Calculated properties

RbBC8 [P-62m, hexagonal]
functional: r²SCAN
V/N: 14 Å³ per atom

Sn2PdNb2 [C2/m, monoclinic]
functional: GGA-PBEsol
V/N: 19 Å³ per atom

ZnCuSmAs2 [P3m1, trigonal]
functional: r2SCAN+U
V/N: 20 Å³ per atom

Cr2CuO4 [I4_1/amd, tetragonal]
functional: r2SCAN+U
V/N: 10 Å³ per atom
expt.: volume = 10.10 Å³/atom (293 K, diffraction)

troilite FeS
functional: r2SCAN+rVV10
V/N: 15 Å³ per atom
expt.: volume = 15.11 Å³/atom (diffraction)

Mn3YO5 [P6_3/mmc, hexagonal]
functional: r²SCAN
V/N: 13 Å³ per atom

SiTe3 [P21/c]
functional: r2SCAN+rVV10
V/N: 34 Å³ per atom

Ru2BaO6 [P-31m, trigonal]
functional: r²SCAN
V/N: 15 Å³ per atom

Ho2S3O12 [C2, monoclinic]
functional: r2SCAN+rVV10
V/N: 13 Å³ per atom

NbN2 [P-3m1, trigonal]
functional: r²SCAN
V/N: 11 Å³ per atom

B5C2 [P2_1/c, monoclinic]
functional: r²SCAN
V/N: 7 Å³ per atom

ordered Sc0.75Al0.25N [P3m1, trigonal]
functional: r²SCAN
V/N: 11 Å³ per atom

ScRbO2 [I-42d, tetragonal]
functional: r2SCAN+rVV10
V/N: 19 Å³ per atom
expt.: ScRbO2 (P63/mmc): volume = 14.63 Å³/atom (diffraction)

FeMnSe2I [C2/m, monoclinic]
functional: r2SCAN+rVV10
V/N: 25 Å³ per atom

ZnCo2HfO6 [C2/m]
functional: r2SCAN+U
V/N: 10 Å³ per atom

Co8Mg4Si16O39ClF9 [P1, triclinic]
functional: r2SCAN+U+rVV10
V/N: 14 Å³ per atom